Simulation summary

r²SCAN gives the Sr-Mg-Rh compound SrMg2Rh2 [No. 127] a volume of 18.8 Å³ per atom.
r²SCAN gives the Fe-Rh compound Fe5Rh3 [No. 229] a volume of 13.0 Å³ per atom.
PET-OMat-S (machine-learned potential) gives Zr3TiFe2As3 [Amm2] a volume of 16.5 Å³ per atom.
SevenNet-l3i5 (machine-learned potential) predicts that Cs2ZnCl2F3 [No. 65] has a volume of 24.5 Å³ per atom.
PET-OMat-S (machine-learned potential) gives the Pt-Ni compound PtNi8 [No. 139] a volume of 11.4 Å³ per atom.
GGA-PBEsol gives AgCNS [C2/c] a volume of 17.2 Å³ per atom. In the lab, it shows a volume of 18.00 Å³/atom (293 K, diffraction).
SCAN+rVV10 gives Ti3Mo5 [Im-3m] a volume of 15.4 Å³ per atom.
SevenNet-l3i5 (machine-learned potential) gives A15 Cr a volume of 11.8 Å³ per atom. Measurements on Cr (Im-3m) find a volume of 11.99 Å³/atom (diffraction).
GGA-PBEsol predicts that LaLuB4C4 [P4/m] has a volume of 10.5 Å³ per atom.
r²SCAN predicts that BaAlP2O8 [No. 164] has a volume of 13.5 Å³ per atom.
SevenNet-l3i5 (machine-learned potential) gives the zirconium indium nitride Zr4In2N [No. 141] a volume of 19.6 Å³ per atom.
MACE-MPA-0 (machine-learned potential) gives the Mn-Cr-Co compound Mn3Cr5Co [No. 44] a volume of 11.6 Å³ per atom.